First-principles data

| crystal | symmetry | theory | remark | result | experiment |
|---|---|---|---|---|---|
| KTaSe3 | No. 4 | DFT-r2SCAN | - | D_calc 5.32 g cm⁻³; energy relative to competing phases -18 meV atom⁻¹; cohesive energy Ec 4.39 eV/atom | - |
| LuCd2NbO6 | R3 | DFT-HSE06 | - | calculated bandgap 4.06 eV | - |
| NaMgCd3P3 | No. 166 | DFT-HSE06 | - | calculated bandgap 0.91 eV | - |
| cesium trichlorocuprate(II) (CsCuCl3) | No. 147 | r2SCAN+rVV10 | - | volume 48.8 Å³/atom | CsCuCl3 (P6122): volume = 26.94 Å³/atom (diffraction) |
| HoSI | R-3m | DFT-PBE | - | E_form -1.79 eV/atom | - |
| La3MnSb2O3 | No. 129 | DFT-r2SCAN | - | largest atomic magnetic moment 4.00 μ_B; net magnetization 0.00 T; magnitude of the spin polarization at the Fermi level 0.0 %; min(E_non-FM) − EFM -353 meV per magnetic atom | - |
| potassium lanthanum hexacyanoferrate(II) (KLaFe(CN)6) | No. 163 | DFT-r2SCAN | - | D_calc 2.36 g cm⁻³; energy relative to competing phases 130 meV atom⁻¹; cohesive energy Ec 5.92 eV/atom | - |
| gadolinium(III) oxide (Gd2O3) | No. 62 | DFT-r2SCAN | - | volume 13.5 Å³/atom | Gd2O3 (Ia-3): volume = 15.80 Å³/atom (293 K, diffraction) |
| As4Te3 | No. 166 | r2SCAN+rVV10 | - | volume 25.7 Å³/atom | - |
| KLiTiS3 | C2/c | DFT-r2SCAN | - | magnetic moment per atom 0.00 μB/atom | - |
| AgHgSI | P2221 | DFT-HSE06 | - | calculated Eg^dir 1.46 eV | - |
| TiMnPt2 | Fm-3m | DFT-r2SCAN | - | D_calc 13.26 g cm⁻³; energy relative to competing phases 85 meV atom⁻¹; cohesive energy Ec 5.62 eV/atom; density of states at the Fermi level 0.67 per eV per atom | - |
| FrRbGaF5 | No. 47 | DFT-r2SCAN | - | D_calc 4.76 g cm⁻³ | - |
| KCaBi | No. 129 | DFT-PBE | - | magnetic moment per atom 0.00 μB/atom | - |
| phosphorus pentachloride (PCl5) | No. 215 | rev-vdW-DF2 | - | calculated bandgap 2.37 eV | - |
| SrHgSe2 | No. 62 | DFT-HSE06 | - | calculated bandgap 2.38 eV | - |
| NiPtCl6 | No. 148 | r2SCAN+rVV10 | - | calculated Eg^dir 1.19 eV | - |
| Mn3Fe2GeO8 | No. 160 | r2SCAN+U | - | E_form -1.87 eV/atom | - |
| Mn2Co3NiSi2 | No. 115 | DFT-r2SCAN | - | calculated bandgap 0.00 eV | - |
| Y2Hf4O11 | No. 8 | DFT-PBE | - | volume 12.7 Å³/atom | - |
| NaAcTc2O6 | Cmcm | r2SCAN+rVV10 | - | largest atomic magnetic moment 1.48 μ_B; net magnetization 0.00 T; min(E_non-FM) − EFM -331 meV per magnetic atom | - |
| MgBe3O4 | No. 186 | DFT-r2SCAN | - | magnetic moment per atom 0.00 μB/atom | - |
| KNi2F8 | P-1 | r2SCAN+rVV10 | the magnetic order is undecided | magnetic moment per atom 0.09 μB/atom | - |
| Li7ZnSi | No. 164 | DFT-PBE | - | E_form -0.17 eV/atom | - |